DFT-r2SCAN predicts that enargite-type Cu₃PSe₄ (under biaxial strain of -1% in the (100) plane) has a V/N of 20 Å³/atom. When unstrained Cu3PSe4 (Pmn21) is measured, the volume is 20.45 Å³/atom (diffraction).